First-principles data

formula & space group & case & experiment & functional & result \\
\hline
BiFeO3 & Pcca & - & BiFeO3 (R3c): volume = 12.47 Å³/atom (295 K, diffraction) & r²SCAN+rVV10 & volume 16.2 Å³ per atom \\
Ba$_4$NI$_4$F & Pnnm & - & - & HSE06 & calculated least direct gap 2.27 eV \\
Eu$_2$NiRh & Amm2 & - & - & r²SCAN+U & energy of the trivalent state above the divalent one 0.35 eV per ion; shrinkage in volume from the divalent to the trivalent state 14.9 % \\
MnRuAl & Cmmm & - & - & r2SCAN & energy of formation -0.51 eV per atom \\
Zr2RhPd & P4/mmm & - & - & r2SCAN & net moment 0.00 μB per atom \\
Lu$_3$H$_2$O$_3$F & Imm2 & - & - & r²SCAN+rVV10 & net moment 0.00 μB per atom \\
half-Heusler TiCoSb & F-43m & - & - & PBE & energy of formation -0.66 eV per atom \\
KSm$_2$NiO$_5$ & Pnma & - & - & r²SCAN+U & energy of formation -2.65 eV per atom \\
K3Si5B11 & Cm & - & - & HSE06 & calculated least direct gap 3.05 eV \\
Ag3Cl2F4 & C2/m & - & - & r2SCAN & net moment 0.00 μB per atom \\
Li$_2$Au$_3$Zn$_2$ & I2$_1$3 & - & - & PBE & net moment 0.00 μB per atom \\
NaBaP & P-62m & - & - & LAK & density 3.68 g/cm³; energy above competing phases -67 meV/atom \\
rutile-type iridium oxide & - & - & - & r²SCAN+rVV10 & net moment 0.00 μB per atom \\
hexagonal perovskite rubidium magnesium hydride & - & - & - & r2SCAN & energy of formation -0.34 eV per atom \\
vanadium monoselenide & P6$_3$/mmc & - & - & r2SCAN & largest atomic moment 2.39 μB; magnetisation 0.00 T; lead of parallel spins over the best other order -240 meV per magnetic atom \\
inverse perovskite Ti$_3$InC & - & - & - & r2SCAN & density 5.93 g/cm³; energy above competing phases -10 meV/atom; cohesive energy 5.46 eV/atom; states at Fermi level 0.63 per eV per atom \\
PrNi4Cd & F-43m & - & - & r2SCAN & density 9.13 g/cm³; energy above competing phases 14 meV/atom; states at Fermi level 0.47 per eV per atom \\
palladium silicide & P$\bar{6}$2m & - & - & r2SCAN & bulk modulus 192 GPa \\
MoIrAl & F-43m & - & - & r²SCAN+D4 & net moment 0.00 μB per atom \\
TbCr$_2$Si$_2$ & I4/mmm & spin polarisation off & - & PBE & volume 15.8 Å³ per atom \\
Bi$_2$TiO$_5$ & I4mm & - & - & r²SCAN+rVV10 & calculated least direct gap 2.67 eV \\
ScCu4Be & P-6m2 & - & - & r2SCAN & shear modulus 47 GPa; Young's modulus 126 GPa \\
ZnNi$_2$O$_3$ & P$\bar{3}$m1 & - & - & r²SCAN+U & energy of formation -1.35 eV per atom \\
HfNiH & Cmcm & - & - & r2SCAN & net moment 0.00 μB per atom \\